Computed values

ScBN2 (space group P3m1); rSCAN; calculated energy band gap: 2.41 eV
InSb3Se3Te3 (space group Cm, No. 8); LDA (remark: doubtful: the gap is so narrow that the bands may be crossed or inverted); calculated smallest direct gap: 0.503 eV
MnCoSn2O6 (space group R3, No. 146), +3% biaxial strain in the (0001) plane; CHGNet 0.3.0 (machine-learned potential) (remark: not the ground state); atomic volume: 12.3 Å^3/atom
ordered Sn0.5Ge0.5N (space group Ima2, No. 46), +0.5% biaxial strain in the (001) plane; PBEsol; unit cell dimension a: 5.660 angstrom; b-axis lattice constant: 7.736 angstrom; length of lattice vector c: 5.087 angstrom; ρ: 6.541 g/cm³; mean nearest-neighbour distance: 1.963 angstrom; minimum distance from Sn to its nearest neighbors: 2.252 angstrom
Ge2SbGaTe5 (space group P3m1, No. 156), -1.6% biaxial strain in the (0001) plane; rev-vdW-DF2; average in-plane stress (tensile positive): -1.177 GPa
ordered Cd0.5Zn0.5Se (space group R3m, No. 160), +3% biaxial strain in the (0001) plane; PET-OMAD-S+D3(BJ) (machine-learned potential); lowest zone-centre optic mode frequency (negative when imaginary): 40.20 cm^-1
CaCl2, nanosheet, -3% uniaxial strain in its plane, at right angles to a shortest lattice vector; SevenNet-l3i5 (machine-learned potential); strain energy: 3.401 meV/atom; σ_2D (uniaxial, tensile positive): -0.747 N/m
K2Se (space group P63/mmc, No. 194); PBEsol; calculated energy band gap: 1.69 eV
Mg3Zn4O7 (space group R3m, No. 160); MACE-MPA-0 (machine-learned potential); formation energy per atom: -2.07 eV per atom
Na8CrAs4 (space group Fd-3m, No. 227); PBE; formation energy per atom: -0.39 eV per atom
Nb3Mo3NiAl (space group Pmm2, No. 25); PET-OMat-S (machine-learned potential); arithmetic mean of the Voigt and Reuss shear moduli: 76.30 GPa; Young's modulus (Voigt–Reuss–Hill average): 201.2 GPa; ν_VRH: 0.318; longitudinal acoustic velocity (polycrystalline average): 5.822 km s⁻¹; transverse acoustic velocity v_T in polycrystalline form: 3.006 km s⁻¹; Debye temperature from elastic constants: 397.4 K
SrHfC4 (space group C2/m); PBE; lowest zone-centre optic mode frequency (negative when imaginary): 83.13 cm^-1
ordered Hf0.5Zr0.5N (space group P-6m2, No. 187); PET-OMAD-S (machine-learned potential); formation energy per atom: -1.93 eV per atom
TiW2NbO8 (space group Pmmm), on the lattice of TiV2NbO8; PBE; mean nearest-neighbour distance: 1.942 angstrom; mean distance between the tungsten site and the 6 closest atoms: 1.984 angstrom
Ge2SbScSe5, sheet, +2% biaxial strain in its plane; r²SCAN (remark: doubtful); CBM depth below vacuum: 4.35 eV
Sc4Ti3O12 (space group R-3, No. 148); HSE06; calculated energy band gap: 4.19 eV
ZrTiNbN3 (space group Imm2, No. 44), -2.4% biaxial strain in the (001) plane; PBEsol; atomic volume: 10.3 Å^3/atom
ordered Ba0.5Sr0.5TiO3 (space group Fm-3m, No. 225), -0.8% uniaxial strain along [001]; PBEsol; calculated smallest direct gap: 1.697 eV; vs experiment: Ba0.5Sr0.5TiO3 (alloy, Pm-3m): smallest direct gap = 3.96 eV (film, optical transmittance)
Pd6Si2Ge (space group P-6); PET-OMat-S (machine-learned potential); formation energy per atom: -0.65 eV per atom
ordered AlTa0.5Nb0.5N2O (space group P1, No. 1), -2% biaxial strain in the (001) plane; SevenNet-l3i5+D3(BJ) (machine-learned potential); atomic volume: 16.1 Å^3/atom
NbO2 (space group I41/amd, No. 141), +1.5% biaxial strain in the (001) plane; PBE; density of electronic states g(E) within roughly 0.2 eV on either side of the Fermi level: 0.293 states/eV per atom; strain energy: 10.73 meV/atom; average in-plane stress (tensile positive): 9.009 GPa
PdMnSb (space group I-4m2, No. 119); SCAN (remark: not the ground state); density of electronic states g(E) within roughly 0.4 eV on either side of the Fermi level: 0.383 states/eV per atom; maximum local spin moment: 4.193 μB; vs experiment: PdMnSb (half-Heusler, F-43m): ordered moment = 3.95 μB (for Mn, spin moment only, XMCD sum rules)
ordered In0.5Ga0.5AlO3 (space group Cm, No. 8); PBEsol; minimum distance from Ga to its nearest neighbors: 1.818 angstrom; longest Ga–X distance (X = first-shell neighbor): 1.870 angstrom
ordered In0.5Al0.5Sb (space group P-4m2, No. 115), -0.75% biaxial strain in the (001) plane; LDA; atomic volume: 30.9 Å^3/atom
CuInO2 (space group P4mm, No. 99), on the lattice of CuGaO2; r²SCAN; density of electronic states g(E) within roughly 0.2 eV on either side of the Fermi level: 0.317 states/eV per atom; average Fermi velocity: 5.381 10⁵ m/s
Mn2Sb2Te5 (space group P-3m1, No. 164), +1.5% uniaxial strain along [11-20]; LDA; density of electronic states g(E) within roughly 0.2 eV on either side of the Fermi level: 0.198 states/eV per atom; spin polarisation in the vicinity of the Fermi level: 11.17 %; maximum local spin moment: 4.595 μB
ordered Cd0.75Zn0.25Se (space group P3m1, No. 156), +4.5% uniaxial strain along [11-20]; PBEsol; calculated smallest direct gap: 0.483 eV
Ti5SiN8 (space group F-43m, No. 216), -2% biaxial strain in the (001) plane; PBE; average electron effective mass: 0.24 m_e
MoSSe, sheet; r²SCAN; hole effective mass (harmonic mean over directions): 3.405 m_e
CsCl-type RuTi; revPBE; density of electronic states g(E) within roughly 0.2 eV on either side of the Fermi level: 0.255 states/eV per atom; average Fermi velocity: 6.905 10⁵ m/s; arithmetic mean of the Voigt and Reuss shear moduli: 107.4 GPa; Young's modulus (Voigt–Reuss–Hill average): 274.9 GPa; C11: 402.8 GPa; C12: 110.7 GPa
LaCuOSe (space group P4/nmm, No. 129), +2% biaxial strain in the (001) plane; PBE; ε_s: 26.4
TiSi3C4 (space group P3m1), at 4.5 GPa; r²SCAN0; calculated smallest direct gap: 3.189 eV